{"formula": "PaRhSn", "sg": "No. 189", "xc": "r2SCAN meta-GGA", "incompressibility [GPa]": 129}
{"formula": "CaPtTe2Cl2", "sg": "No. 164", "xc": "HSE06 hybrid DFT", "conduction-band DOS effective mass from HSE06 [m0]": 4.64, "electron Fermi-surface complexity factor calculated with the HSE06 hybrid functional": 24.9, "m_e* (HSE06, lightest direction) [m0]": 0.36, "maximum eigenvalue of the electron effective mass tensor at the HSE06 level [m0]": 35.17, "smallest HSE06 direct gap between the first and second conduction bands near the band edge [eV]": 0.54, "assured n-type complexity factor calculated with the HSE06 hybrid functional": 13.7}
{"formula": "Be3MoN4", "sg": "No. 215", "xc": "r2SCAN meta-GGA", "Fröhlich coupling constant for holes": 0.95, "large hole polaron binding energy [meV]": 104.9, "effective mass of the large hole polaron [m0]": 1.155, "mean LO-phonon energy E_LO [meV]": 109, "electronic dielectric constant used for the polaron calculation": 6.44, "static dielectric constant ε_0 in the Fröhlich polaron model": 14.4}
{"formula": "Ag3Ge5P6", "sg": "No. 217", "xc": "r2SCAN with the gap of HSE06, with independent particles", "imaginary part of the film's refractive index at 365 nm": 2.35, "Re(ñ) of the film at 365 nm": 4.27}
{"formula": "SnSiS4", "sg": "No. 12", "xc": "r2SCAN+rVV10", "net magnetic moment μ [μB per atom]": 0.0}
{"formula": "G-phase Ta6Co16Si7", "xc": "r2SCAN meta-GGA", "cell volume per atom [Å³/atom]": 12}
{"formula": "Y5GeTe4", "sg": "No. 87", "xc": "r2SCAN+rVV10", "net magnetic moment μ [μB per atom]": 0.0}
{"formula": "cubic perovskite CaNiH3", "xc": "revTPSS", "D_calc [g cm⁻³]": 3.90, "DOS at the Fermi level [per eV per atom]": 0.18}
{"formula": "Zr2Si", "sg": "I4/mcm", "measured": "formation enthalpy -208.36 kJ/mol (298 K)", "xc": "r2SCAN meta-GGA", "ΔH_f [eV/atom]": -0.8}
{"formula": "Be9Sb2SiTe8", "sg": "No. 25", "xc": "r2SCAN+rVV10", "incompressibility [GPa]": 61}
{"formula": "Sn2IrO6", "sg": "No. 136", "xc": "HSE06 hybrid DFT", "theoretical band-gap energy [eV]": 1.7}
{"formula": "Ba3Al3Ge2Si", "sg": "P-62m", "xc": "r2SCAN+rVV10", "cell volume per atom [Å³/atom]": 28}
{"formula": "PdZn5", "sg": "No. 189", "xc": "r2SCAN meta-GGA", "D_calc [g cm⁻³]": 8.62, "energy relative to the most stable decomposition products [meV atom⁻¹]": 23, "atomisation energy per atom [eV/atom]": 2.16, "DOS at the Fermi level [per eV per atom]": 0.25}
{"formula": "FeAl2O4", "sg": "No. 141", "xc": "r2SCAN+U, with HSE06's ε∞", "maximum zone-center phonon frequency with LO-TO splitting [1/cm]": 822}
{"formula": "MgMoO4", "sg": "No. 12", "measured": "MgMoO4 (monoclinic, C2/m): formation enthalpy -1400.4 kJ/mol (298 K)", "xc": "r2SCAN meta-GGA", "ΔH_f [eV/atom]": -2.5}
{"formula": "AlTa3N4", "sg": "No. 221", "xc": "r2SCAN meta-GGA", "ratio of the second-largest to the largest principal plasma energy": 1, "fraction of incident solar radiation absorbed by a flat surface [%]": 10, "visible light transmission (VLT) at 200 nm film thickness [%]": 0.00, "negative of the ratio of the real to the imaginary part of the permittivity at 555 nm": 5.05, "reflectance at 555 nm [%]": 92, "difference in reflectivity between polarization directions at a wavelength of 555 nm [points]": 0}
{"formula": "KSnSb", "sg": "No. 186", "case": "temperature: 600, carriers: electrons, doping: 19", "xc": "strained cells' stresses (r2SCAN+rVV10)", "longitudinal modulus M passed to AMSET [GPa]": 47}
{"formula": "rhombohedral BaTiO3", "sg": "No. 160", "xc": "at 0 K, r2SCAN", "max. clamped EO coefficient r_ij [pm/V]": 26.95, "maximum clamped n³r/ε (ε along the applied field) [pm/V]": 11.29, "maximum clamped electro-optic figure of merit n³r [pm/V]": 309.9}
{"formula": "BaIr2P2", "sg": "No. 154", "xc": "r2SCAN meta-GGA", "D_calc [g cm⁻³]": 9.90, "atomisation energy per atom [eV/atom]": 5.60}
{"formula": "V3O7", "sg": "No. 15", "xc": "r2SCAN+U", "shear elastic modulus [GPa]": 50, "modulus of elasticity [GPa]": 125}
{"formula": "beta-GaSe", "measured": "volume 24.13 Å³/atom (diffraction)", "xc": "r2SCAN meta-GGA", "cell volume per atom [Å³/atom]": 26}
{"formula": "CuAu-ordered CuAlSe2", "xc": "r2SCAN+rVV10", "net magnetic moment μ [μB per atom]": 0.0}
{"formula": "KBiF4", "sg": "No. 62", "xc": "r2SCAN meta-GGA", "D_calc [g cm⁻³]": 5.98, "energy relative to the most stable decomposition products [meV atom⁻¹]": -17, "atomisation energy per atom [eV/atom]": 3.90}
{"formula": "Pt3Ge2Te", "sg": "No. 62", "xc": "r2SCAN+rVV10", "cell volume per atom [Å³/atom]": 19}
{"formula": "half-Heusler LiInGe", "sg": "F-43m", "xc": "r2SCAN meta-GGA", "net magnetic moment μ [μB per atom]": 0.0}
{"formula": "MgAgAs-type ErNiSb", "measured": "volume 20.55 Å³/atom (diffraction)", "xc": "r2SCAN meta-GGA", "cell volume per atom [Å³/atom]": 21}
{"formula": "HfNi2Zn", "sg": "No. 225", "xc": "r2SCAN meta-GGA", "shear elastic modulus [GPa]": 52, "modulus of elasticity [GPa]": 141}
{"formula": "ZnGaAl2", "sg": "R3m", "xc": "r2SCAN+rVV10, from the Fermi surface", "average plasma frequency [eV]": 10.91}
{"formula": "LiCu3Ti2O6", "sg": "C2/m", "case": "window: 50 180", "xc": "r2SCAN+U", "frequency of the most intense IR-active phonon from 50 to 180 cm⁻¹ [1/cm]": 124, "band strength A of the most intense infrared absorption within 50–180 cm⁻¹ [km/mol per formula unit]": 42, "volume-normalised total infrared band strength in the range 50–180 cm⁻¹ [km/mol per Å³]": 0.46, "fraction of the full-spectrum IR intensity in the strongest line between 50 and 180 cm⁻¹ [%]": 0.00, "highest Γ-point phonon frequency without LO–TO splitting [1/cm]": 740}
{"formula": "Mn4Al3As3TeSe3", "sg": "Pmn21", "xc": "r2SCAN+U", "maximum local magnetic moment [μ_B]": 4.38, "saturation magnetic polarisation J_s [T]": 0.00, "energy advantage of parallel spin alignment over the best alternative arrangement [meV per magnetic atom]": -67}
{"formula": "BaSr3In6Ga2Ge15", "sg": "No. 146", "case": "temperature: 300", "xc": "Boltzmann equation in r2SCAN", "Tr(κ_L)/3 at room temperature from DFT (r2SCAN) and the Boltzmann transport equation [W/m-K]": 0.29, "lowest directional κ_L at room temperature (r2SCAN, phonon BTE) [W/m-K]": 0.28, "max-to-min anisotropy ratio of the phonon thermal conductivity at room temperature from r²SCAN BTE calculations": 1.02, "mean phonon Γ/ω at room temperature (r2SCAN BTE) [%]": 7.40, "relative coherence contribution to the lattice thermal conductivity at room temperature (BTE, r2SCAN) [%]": 70.89}
{"formula": "Zr2Nb2C3O", "sg": "No. 166", "xc": "r2SCAN with the coupling to phonons", "γ (r2SCAN) [mJ/(mol K²)]": 9.47}